Simulation summary

DFT-PBE run on Ti2CaBaO6 (space group P4mm, #99), in the BaSrTi2O6 lattice (remark: doubtful) finished: electron effective mass = 0.70 electron masses
DFT-PBEsol run on Sr2HfTiO6 (space group P4/mmm), -0.8% biaxial strain in the (001) plane finished: lattice constant a = 5.595 Å, lattice constant c = 4.035 Å, density = 6.542 g/cm³, mean distance to the nearest neighbour = 2.127 Å, shortest distance from Ti to its first shell of neighbours = 1.924 Å, longest distance from Ti to its first shell of neighbours = 2.017 Å
MEAM (force field) run on Ni2CoMn (space group Pmmm, #47), +0.5% uniaxial deformation along [001] finished: energy relative to the unstrained cell = 0.166 meV/atom, uniaxial stress, positive in tension = 0.932 GPa
RPBE run on L21 Co2ZnGe, in the FeCo2Ge lattice finished: magnetic moment = 0.1 μB per atom
PBE+D3(BJ) run on Bi4AsTe4Cl (space group C2/m, #12), under biaxial strain of -3% in the (100) plane finished: lattice constant a = 20.36 Å, lattice constant b = 4.163 Å, lattice constant c = 7.231 Å, density = 7.942 g/cm³, mean distance to the nearest neighbour = 3.007 Å, shortest distance from As to its first shell of neighbours = 2.995 Å
DFT-PBEsol run on MgAgAs-type SnAuEr finished: magnetic moment = 0.9 μB per atom
DFT-PBEsol run on AlMo2W (space group Ama2, #40), +2.4% strain along the [001] axis, no transverse cell relaxation finished: density of states within about 0.2 eV of the Fermi level = 0.452 states/eV per atom, energy relative to the unstrained cell = 10.52 meV/atom, uniaxial stress, positive in tension = 9.234 GPa
MACE-MPA-0 (machine-learned potential) run on NbRu2Co (space group P4/mmm) finished: volume = 14 Å³ per atom
CHGNet 0.3.0 (machine-learned potential) run on ZnSrO2 (space group P3m1, #156), 0.5 GPa finished: volume = 17 Å³ per atom; vs lab value: ZnSrO2 (Pnma) at ambient pressure: volume = 13.90 Å³/atom (diffraction)
SevenNet-l3i5 (machine-learned potential) run on ordered Sn0.25Si0.75O2 (space group P2/m, #10) finished: formation energy = -2.3 eV per atom
DFT-PBEsol run on ZrSiO4 (space group F-43m, #216), under biaxial strain of -1% in the (110) plane (remark: doubtful) finished: lowest optical phonon at the zone centre (negative if imaginary) = -32.81 cm⁻¹
DFT-PBEsol run on Ga5PAs2Sb2 (space group R3m, #160), 3 GPa (remark: doubtful) finished: density of states within about 0.2 eV of the Fermi level = 0.030 states/eV per atom
DFT (LDA) run on CoPtAl2 (space group P2/m) finished: calculated band gap = 0.0 eV
PBE+D3(BJ) run on zincblende HgSe finished: volume = 30 Å³ per atom; vs lab value: volume = 27.98 Å³/atom (diffraction)
DFT-PBE run on GaInBAs3 (space group P3m1, #156) finished: lowest optical phonon at the zone centre (negative if imaginary) = 44.52 cm⁻¹
DFT-PBEsol run on MnCaO3 (space group R-3, #148) finished: calculated band gap = 1.6 eV; vs lab value: MnCaO3 (Pnma): optical gap = 1.55 eV (at room temperature, from the onset of optical conductivity)